{"compound": "SnSi5C6", "space_group": "Cm", "system": "-1.2% biaxial strain in the (001) plane", "method": "HSE06@PBE", "theoretical smallest direct gap [eV]": 2.121}
{"compound": "TiCoSi", "space_group": "Pnma", "method": "DFT-PBEsol", "density [g/cm³]": 5.910, "mean distance to the nearest neighbour [Å]": 2.369, "lattice constant a [Å]": 6.056, "lattice constant b [Å]": 3.675, "lattice constant c [Å]": 6.812, "mean distance from the Co site to its 12 nearest neighbours [Å]": 2.592, "expt.": "a = 6.1 Å (powder, Guinier X-ray diffraction, on the paper's own axes)"}